Crystal & Space group & System & Method & Result & experiment \\
\hline
Ti2GeO6 & C2/m & temperature: 300 & Boltzmann equation in PET-MAD (on a structure that the potential relaxed and DFT didn't) & mean lattice thermal conductivity at 300 K by the Boltzmann equation in a learned potential 10.00 W/(m K); lattice thermal conductivity in its best direction at 300 K by the Boltzmann equation in a learned potential 14.50 W/(m K); lattice thermal conductivity in its worst direction at 300 K by the Boltzmann equation in a learned potential 7.00 W/(m K); ratio of the best direction's lattice thermal conductivity to the worst's at 300 K by the Boltzmann equation in a learned potential 2.07; mean lattice thermal conductivity with one isotope of each element at 300 K by the Boltzmann equation in a learned potential 10.10 W/(m K); mean width of the phonons, as a share of their frequency, at 300 K by the Boltzmann equation in a learned potential 3.0 % & - \\
tantalum(V) oxide (Ta₂O₅) & Cmmm, #65 & - & r2SCAN meta-GGA & density 7.60 g/cm³; energy above competing phases 14 meV/atom; cohesive energy 7.38 eV/atom & Ta2O5 (phase not stated): density = 8.2 g/cm³ (printed as specific gravity); Ta2O5 (rhombic): cohesive energy = 7.1745 eV per atom (0 K) \\
Rb₂Cu₂TiSe₄ & P4₂/nnm, #134 & - & r2SCAN+rVV10 & density 4.86 g/cm³; energy above competing phases -70 meV/atom; cohesive energy 3.97 eV/atom & - \\
LaRh3Be2 & P6/mmm & - & linear response in PBEsol & electron-phonon coupling λ 0.36 & - \\
Cs₂GaBiH₂ & Imm2, #44 & - & r2SCAN+rVV10 & volume 28.1 Å³/atom & - \\
ThGeO4 & P-43m & - & r2SCAN meta-GGA & electronic permittivity 3.66; lowest optical vibration 116 cm⁻¹; highest vibration at Γ, with the longitudinal shift 916 cm⁻¹; width of negative permittivity between 770 and 1250 cm⁻¹ 134 cm⁻¹ & - \\
MgRh₂H₂ & I4/mmm, #139 & - & r2SCAN meta-GGA & net magnetic moment 0.00 μB/atom & - \\
ZnAl3Sb4 & P-43m & - & r2SCAN+rVV10 & volume 28.8 Å³/atom & - \\
PdBi₂ & Fm3̄m, #225 & - & r2SCAN+rVV10, for the best-conducting or the mean polarisation & energy of the lowest plasmon for the best-conducting or the mean polarisation 14.30 eV & - \\
NaRhTe₂ & R3̄m, #166 & - & r2SCAN, of the electrons alone, at long wavelengths & birefringence 1.369; refractive index 3.930 & - \\
MgIrGe & Pnma, #62 & - & a learned potential, quasi-harmonic to first order, on a structure that the potential relaxed and DFT didn't & mean linear thermal expansion at 300 K by a learned potential 10.9 10⁻⁶/K; mean Grüneisen parameter at 300 K by a learned potential 1.86; thermal pressure coefficient at 300 K by a learned potential 4.43 MPa/K; thermal expansion along a at 300 K by a learned potential 18.4 10⁻⁶/K; thermal expansion along b at 300 K by a learned potential 12.7 10⁻⁶/K; thermal expansion along c at 300 K by a learned potential 1.5 10⁻⁶/K & - \\
Bi2CdZrO6 & R3 & - & HSE06 with spin-orbit coupling & excess of the least direct gap over the band gap with spin-orbit coupling in HSE06 0.14 eV; valley splitting of the valence edge in HSE06 21 meV & - \\
YMg₂S₃ & C2/m, #12 & - & r2SCAN meta-GGA & share of sunlight that a flat surface absorbs 70 %; transmittance of daylight through a film 200 nm thick 6 % & - \\
Ge₂P₂S₆ & Pc, #7 & start: r²SCAN & GW (G₀W₀@r2SCAN) & computed band gap 3.28 eV & - \\
MgGa₂ & P6₃/mmc, #194 & - & r2SCAN meta-GGA & share of sunlight that a flat surface absorbs 35 %; plasmonic quality −ε1/ε2 at 633 nm 0.00; reflectance at 633 nm 72 %; transmittance of daylight through a film 10 nm thick 5 %; contrast of the reflectance between polarisations at 633 nm 4 points; ratio of the second-greatest to the greatest of the three principal plasma energies 1 & - \\
Mg(OH)F & Pmn21 & - & HSE06 hybrid DFT & computed band gap 7.03 eV & - \\
beta1-NiZn & - & - & r2SCAN meta-GGA & width of the hyperbolic range of photon energy 0.00 eV; chroma C* 13; lightness L* 80; redness a* 0.00; yellowness b* 13; least plasma energy over polarisations 5.51 eV & - \\
CaCd₂P₂ & P3̄m1, #164 & - & r2SCAN meta-GGA & bulk modulus 62 GPa & - \\
SrSbF & P4/nmm, #129 & - & r2SCAN+rVV10 & density 5.06 g/cm³; energy above competing phases 81 meV/atom; states at Fermi level 0.21 per eV per atom & - \\
Sr2PdSiC6 & P-6m2 & wavelength: 800, thickness: 10 & DFT (PBEsol) & least plasma energy over polarisations 1.00 eV; reflectance at 800 nm 66 %; plasmonic quality −ε1/ε2 at 800 nm 0.97; lightness L* 78; redness a* 2; yellowness b* 24 & - \\
Cs₄GeBr₆ & R3̄c, #167 & NM calculation & r2SCAN+rVV10 & formation energy -1.67 eV/atom & - \\
K₂PdH₄ & I4/mmm, #139 & - & r2SCAN+rVV10 & formation energy -0.35 eV/atom & - \\
TlMo₃Te₃ & P6₃/m, #176 & - & r2SCAN+rVV10 & density 8.04 g/cm³; energy above competing phases -87 meV/atom; cohesive energy 4.32 eV/atom & - \\
tellurium(IV) oxide (TeO₂) & P2₁/c, #14 & - & HSE06 hybrid DFT & volume 16.8 Å³/atom & TeO2 (P41212): volume = 14.66 Å³/atom (diffraction) \\